Q: What does r²SCAN give for MgGeTeO$_6$ [#149]?
A: The elastic constant C33 is 174.9 GPa, the elastic constant C44 is 61.80 GPa, the Poisson's ratio (Hill average) is 0.258, the longitudinal speed of sound in a polycrystal is 6.727 km/s, the transverse speed of sound in a polycrystal is 3.841 km/s and the elastic Debye temperature is 575.5 K.

Q: What does PBEsol give for Cr$_4$BC [#127]?
A: The elastic constant C33 is 514.7 GPa, the elastic constant C44 is 181.7 GPa, the Poisson's ratio (Hill average) is 0.275, the longitudinal speed of sound in a polycrystal is 8.889 km/s, the transverse speed of sound in a polycrystal is 4.956 km/s and the elastic Debye temperature is 792.8 K.

Task: estimate the LDA result for InAl$_4$N$_2$As$_3$ [#119].
Answer: elastic constant C33 108.8 GPa, elastic constant C44 48.26 GPa, Poisson's ratio (Hill average) 0.333, Vickers hardness (empirical estimate) 5.538 GPa, longitudinal speed of sound in a polycrystal 5.657 km/s and transverse speed of sound in a polycrystal 2.829 km/s

Q: What does HSE06 give for Ti2V3Cu [R-3m]?
A: The elastic constant C33 is 312.3 GPa, the elastic constant C44 is 76.20 GPa, the Poisson's ratio (Hill average) is 0.315, the longitudinal speed of sound in a polycrystal is 6.559 km/s, the transverse speed of sound in a polycrystal is 3.412 km/s and the elastic Debye temperature is 469.4 K.

Q: What does r²SCAN give for Ti$_3$Co$_4$Pt [#166]?
A: The elastic constant C33 is 339.8 GPa, the elastic constant C44 is 62.29 GPa, the Poisson's ratio (Hill average) is 0.352, the longitudinal speed of sound in a polycrystal is 5.730 km/s, the transverse speed of sound in a polycrystal is 2.736 km/s and the elastic Debye temperature is 393.8 K.

Q: What does GFN1-xTB (tight binding) give for TaSi$_3$CGe$_3$ [#156]?
A: The elastic constant C33 is 188.5 GPa, the elastic constant C44 is 26.51 GPa, the Poisson's ratio (Hill average) is 0.326, the longitudinal speed of sound in a polycrystal is 5.088 km/s, the transverse speed of sound in a polycrystal is 2.587 km/s and the elastic Debye temperature is 322.4 K.

Q: What does r²SCAN give for CsPdO$_6$Br [#149]?
A: The elastic constant C33 is 68.05 GPa, the elastic constant C44 is 12.02 GPa, the Poisson's ratio (Hill average) is 0.312, the longitudinal speed of sound in a polycrystal is 4.483 km/s, the transverse speed of sound in a polycrystal is 2.344 km/s and the elastic Debye temperature is 306.6 K.

Task: estimate the r2SCAN+D3(BJ) result for COTe [R3m].
Answer: elastic constant C33 31.26 GPa, elastic constant C44 3.02 GPa and Poisson's ratio (Hill average) 0.235

Task: estimate the rVV10 result for CO2 [P42/mnm].
Answer: elastic constant C33 15.19 GPa, elastic constant C44 8.33 GPa and Poisson's ratio (Hill average) 0.301
Experiment gives CO2 (Pa-3) a Poisson's ratio of 0.26 (80 K).

Task: estimate the PBEsol result for YSc2InN [P4/mmm].
Answer: elastic constant C33 228.9 GPa, elastic constant C44 71.32 GPa, Poisson's ratio (Hill average) 0.200, longitudinal speed of sound in a polycrystal 6.246 km/s, transverse speed of sound in a polycrystal 3.823 km/s and elastic Debye temperature 473.1 K

Task: estimate the r2SCAN+D3(BJ) result for SbSeCl [P63mc].
Answer: elastic constant C33 27.82 GPa, elastic constant C44 10.04 GPa and Poisson's ratio (Hill average) 0.270

Q: What does PBEsol give for Cd$_2$ZnSb$_2$ [#156]?
A: The elastic constant C33 is 85.94 GPa, the elastic constant C44 is 17.33 GPa, the Poisson's ratio (Hill average) is 0.373, the longitudinal speed of sound in a polycrystal is 3.190 km/s, the transverse speed of sound in a polycrystal is 1.435 km/s and the elastic Debye temperature is 164.9 K.

Task: estimate the r²SCAN result for RuIn$_3$ [#136].
Answer: elastic constant C33 121.9 GPa, elastic constant C44 65.84 GPa, Poisson's ratio (Hill average) 0.261, longitudinal speed of sound in a polycrystal 4.492 km/s, transverse speed of sound in a polycrystal 2.554 km/s and elastic Debye temperature 299.5 K
Measurements on it find a Debye temperature of 258 K (single crystal, calorimetric, specific heat).

Task: estimate the rVV10 result for Nb$_5$S$_2$ [#139].
Answer: elastic constant C33 87.51 GPa, elastic constant C44 19.13 GPa, Poisson's ratio (Hill average) 0.303, longitudinal speed of sound in a polycrystal 4.664 km/s, transverse speed of sound in a polycrystal 2.478 km/s and elastic Debye temperature 314.9 K

Q: What does PBEsol give for ordered CuS$_{0.5}$Te$_{0.5}$ [#122]?
A: The elastic constant C33 is 90.78 GPa, the elastic constant C44 is 15.23 GPa, the Poisson's ratio (Hill average) is 0.447, the longitudinal speed of sound in a polycrystal is 3.962 km/s, the transverse speed of sound in a polycrystal is 1.224 km/s and the elastic Debye temperature is 152.4 K.

Q: What does HSE06 give for Rb$_2$CaSe$_2$O$_8$ [#166]?
A: The elastic constant C33 is 69.27 GPa, the elastic constant C44 is 17.84 GPa, the Poisson's ratio (Hill average) is 0.294, the longitudinal speed of sound in a polycrystal is 4.028 km/s, the transverse speed of sound in a polycrystal is 2.176 km/s and the elastic Debye temperature is 287.1 K.

Q: What does HSE06 give for Ba$_4$SbTe$_2$Br [#139]?
A: The elastic constant C33 is 52.45 GPa, the elastic constant C44 is 10.95 GPa, the Poisson's ratio (Hill average) is 0.252, the longitudinal speed of sound in a polycrystal is 3.160 km/s, the transverse speed of sound in a polycrystal is 1.820 km/s and the elastic Debye temperature is 171.7 K.

Q: What does r²SCAN give for SrLiAs [#194]?
A: The elastic constant C33 is 68.93 GPa, the elastic constant C44 is 36.62 GPa, the Poisson's ratio (Hill average) is 0.172, the longitudinal speed of sound in a polycrystal is 4.826 km/s, the transverse speed of sound in a polycrystal is 3.038 km/s and the elastic Debye temperature is 345.9 K.

Q: What does r²SCAN give for Ir$_5$Ag [#123] (fixed Ir$_5$Cu cell)?
A: The elastic constant C33 is 569.9 GPa, the elastic constant C44 is 233.3 GPa, the Poisson's ratio (Hill average) is 0.290, the longitudinal speed of sound in a polycrystal is 5.601 km/s, the transverse speed of sound in a polycrystal is 3.048 km/s and the elastic Debye temperature is 420.9 K.

Q: What does HSE06 give for CsHgScCl6 [P312]?
A: The elastic constant C33 is 15.14 GPa, the elastic constant C44 is 5.13 GPa, the Poisson's ratio (Hill average) is 0.368, the longitudinal speed of sound in a polycrystal is 2.563 km/s, the transverse speed of sound in a polycrystal is 1.172 km/s and the elastic Debye temperature is 120.7 K.

Task: estimate the r²SCAN result for YScSe [P4/nmm].
Answer: elastic constant C33 139.0 GPa, elastic constant C44 55.82 GPa, Poisson's ratio (Hill average) 0.233, longitudinal speed of sound in a polycrystal 5.155 km/s, transverse speed of sound in a polycrystal 3.042 km/s and elastic Debye temperature 358.6 K

Q: What does PBEsol give for Pd$_6$CoSi$_7$ [#123]?
A: The elastic constant C33 is 211.5 GPa, the elastic constant C44 is 45.84 GPa, the Poisson's ratio (Hill average) is 0.410, the longitudinal speed of sound in a polycrystal is 5.364 km/s, the transverse speed of sound in a polycrystal is 2.099 km/s and the elastic Debye temperature is 298.9 K.

Q: What does r²SCAN give for PtPdTe3Se [P3m1]?
A: The elastic constant C33 is 40.49 GPa, the elastic constant C44 is 17.08 GPa, the Poisson's ratio (Hill average) is 0.280, the longitudinal speed of sound in a polycrystal is 3.063 km/s, the transverse speed of sound in a polycrystal is 1.693 km/s and the elastic Debye temperature is 194.3 K.

Q: What does r²SCAN give for NbGe2O6 [P-31m] (remark: doubtful: a missing or small moment may come from starting with too little spin, or none)?
A: The elastic constant C33 is 344.8 GPa and the elastic constant C44 is 156.1 GPa.

Q: What does r²SCAN give for CsHgAlCl$_6$ [#149]?
A: The elastic constant C33 is 20.76 GPa, the elastic constant C44 is 6.58 GPa, the Poisson's ratio (Hill average) is 0.359, the longitudinal speed of sound in a polycrystal is 2.832 km/s, the transverse speed of sound in a polycrystal is 1.326 km/s and the elastic Debye temperature is 139.6 K.

Q: What does PBEsol give for MgCo$_2$B$_2$ [#139]?
A: The elastic constant C33 is 324.5 GPa, the elastic constant C44 is 113.5 GPa, the Poisson's ratio (Hill average) is 0.256, the longitudinal speed of sound in a polycrystal is 7.850 km/s, the transverse speed of sound in a polycrystal is 4.493 km/s and the elastic Debye temperature is 700.4 K.

Task: estimate the PBEsol result for LaOs2Zn2C [P4/mmm].
Answer: elastic constant C33 253.4 GPa, elastic constant C44 83.27 GPa, Poisson's ratio (Hill average) 0.262, longitudinal speed of sound in a polycrystal 5.213 km/s, transverse speed of sound in a polycrystal 2.960 km/s and elastic Debye temperature 392.2 K

Q: What does PBEsol give for RuNi$_2$Cu$_2$Al$_5$ [#99]?
A: The elastic constant C33 is 248.4 GPa, the elastic constant C44 is 109.6 GPa, the Poisson's ratio (Hill average) is 0.277, the longitudinal speed of sound in a polycrystal is 6.564 km/s, the transverse speed of sound in a polycrystal is 3.645 km/s and the elastic Debye temperature is 520.7 K.

Q: What does r²SCAN give for LaZnGe [P63/mmc] (on the lattice of CaZnGe)?
A: The elastic constant C33 is 121.9 GPa, the elastic constant C44 is 71.37 GPa, the Poisson's ratio (Hill average) is 0.239, the longitudinal speed of sound in a polycrystal is 5.078 km/s, the transverse speed of sound in a polycrystal is 2.975 km/s and the elastic Debye temperature is 352.5 K.

Task: estimate the HSE06 result for ScMo2B6 [P6/mmm].
Answer: elastic constant C33 413.1 GPa, elastic constant C44 210.6 GPa, Poisson's ratio (Hill average) 0.205, longitudinal speed of sound in a polycrystal 9.490 km/s, transverse speed of sound in a polycrystal 5.780 km/s and elastic Debye temperature 919.0 K

Q: What does PBEsol give for Ni$_2$AgCu$_3$ [#123]?
A: The elastic constant C33 is 182.3 GPa, the elastic constant C44 is 100.2 GPa, the Poisson's ratio (Hill average) is 0.369, the longitudinal speed of sound in a polycrystal is 4.972 km/s, the transverse speed of sound in a polycrystal is 2.268 km/s and the elastic Debye temperature is 333.5 K.

Task: estimate the HSE06 result for BaSe [P63/mmc].
Answer: elastic constant C33 87.73 GPa, elastic constant C44 21.19 GPa, Poisson's ratio (Hill average) 0.267, longitudinal speed of sound in a polycrystal 3.574 km/s, transverse speed of sound in a polycrystal 2.016 km/s and elastic Debye temperature 202.2 K